Task: estimate the GGA-PBEsol result for CsKMoOF5 in Imm2 (+1% biaxial strain in the (010) plane).
Answer: net magnetic moment 0.1 μB/atom

Task: estimate the GGA-PBEsol result for Li2EuGeS4 in I-42m (+1.5% biaxial strain in the (100) plane).
Answer: largest spin moment on one atom 6.613 μB, energy relative to the unstrained cell 2.137 meV/atom and mean in-plane stress, positive in tension 1.275 GPa

Task: estimate the MS2 result for sodium gallium iodide (Na3GaI4) in I4/mmm (+3% uniaxial strain along [110], other dimensions held).
Answer: calculated smallest direct gap 2.406 eV

Q: What does rev-vdW-DF2 give for NbF5 in P4/n (at 1.5 GPa)?
A: The volume is 13 Å³/atom.
Measurements on NbF5 (C2/m) at ambient pressure find a volume of 14.72 Å³/atom (diffraction).

Task: estimate the r²SCAN result for scheelite LuNbO4 in I41/a (+2.4% biaxial strain in the (001) plane, other dimensions held) (remark: doubtful).
Answer: hole mass (harmonic mean over directions) 2.202 m_e

Q: What does GGA-PBEsol give for the V-Fe-Cu compound VFeCu4 in Cmmm (remark: doubtful)?
A: The longitudinal speed of sound in a polycrystal is 5.488 km/s, the transverse speed of sound in a polycrystal is 2.881 km/s and the elastic Debye temperature is 426.5 K.

Task: estimate the HSE result for ruthenium vanadium molybdenum nitride (RuVMo2N2) in Amm2.
Answer: formation energy -0.2 eV/atom

Task: estimate the r²SCAN result for CaIn2GeO6 in R3 (R3 order with 60% unlike pairs).
Answer: formation energy -2.1 eV/atom

Q: What does HSE give for LaPt in P63/mmc?
A: The volume is 27 Å³/atom.

Q: What does GGA-PBEsol give for the Ta-Al compound Ta6Al7 in R-3m (-2% uniaxial strain along [11-20])?
A: The volume is 16 Å³/atom.

Task: estimate the GGA-PBEsol result for the V-Fe-Ga compound V3Fe4Ga in Pmmm.
Answer: density of states within about 0.2 eV of the Fermi level 0.966 states/eV per atom, spin polarisation near the Fermi level 51.53 %, largest spin moment on one atom 1.089 μB, magnetocrystalline anisotropy (positive for an easy axis) -0.005 meV/atom, magnetocrystalline anisotropy per volume (positive for an easy axis) -0.065 MJ/m³ and orbital moment of the most magnetic element 0.006 μB

Task: estimate the rMS-RPBEl result for the Au-Pb compound AuPb in P21/m.
Answer: calculated band gap 0.0 eV

Q: What does MACE-MPA-0 (machine-learned potential) give for AsS in P-3m1 (remark: doubtful: it includes the strain energy of another functional's geometry)?
A: The formation energy is 0.0 eV/atom.
In the lab, AsS (realgar, P21/c) shows a formation enthalpy of -30.9 kJ/mol (298.15 K).

Task: estimate the GGA-PBEsol result for cesium indium vanadium chloride (CsInVCl6) in P312 (spins 90° spiral).
Answer: mean distance to the nearest neighbour 2.552 Å

Task: estimate the MN12-SX result for Hf3MoC3N in Amm2.
Answer: density of states within about 0.2 eV of the Fermi level 0.249 states/eV per atom

Task: estimate the HSE06+D3 result for P in R-3m (at 4 GPa).
Answer: mean electron effective mass 0.26 m_e
Experiment gives P (black phosphorus, Cmce) at ambient pressure an electron mass of 0.33 m_e (single crystal, cyclotron mass, field perpendicular to ac plane, 10.4 meV, cyclotron resonance).

Q: What does HSE give for Mg2Cd2S3Se in Pmm2?
A: The density is 3.745 g/cm³, the mean distance to the nearest neighbour is 2.493 Å, the lattice constant a is 4.143 Å, the lattice constant b is 8.277 Å, the lattice constant c is 5.800 Å and the mean distance from the Mg site to its 4 nearest neighbours is 2.485 Å.

Task: estimate the GGA-PBEsol result for indium gallium aluminum nitride (InGa3Al2N6) in C222 (-1% biaxial strain in the (001) plane).
Answer: volume 12 Å³/atom

Task: estimate the GGA-PBEsol result for the Fe-Co-Ni compound Fe14CoNi in I4/mmm (+2% biaxial strain in the (001) plane, other dimensions held) (remark: doubtful).
Answer: energy relative to the unstrained cell 9.633 meV/atom

Q: What does r²SCAN+D3(BJ) give for C22H24S2 in P-1 (at 1.5 GPa)?
A: The calculated smallest direct gap is 2.679 eV.

Q: What does HSE give for GeTiS2Te2 in P-3m1?
A: The density of states within about 0.2 eV of the Fermi level is 0.220 states/eV per atom.

Q: What does rev-vdW-DF2 give for WMo3S4Se2Te2 in P3m1 (P3m1 order with 0% unlike pairs)?
A: The volume is 20 Å³/atom.

Q: What does r²SCAN give for the Mo-Cr-Mn compound Mo4CrMn3 in P4/mmm (remark: doubtful)?
A: The density is 8.839 g/cm³, the mean distance to the nearest neighbour is 2.628 Å, the lattice constant a is 3.031 Å, the lattice constant c is 12.28 Å and the mean distance from the Mo site to its 8 nearest neighbours is 2.637 Å.

Task: estimate the r²SCAN result for calcium lanthanum palladium arsenide (CaLaPd2As2) in P-3m1.
Answer: volume 22 Å³/atom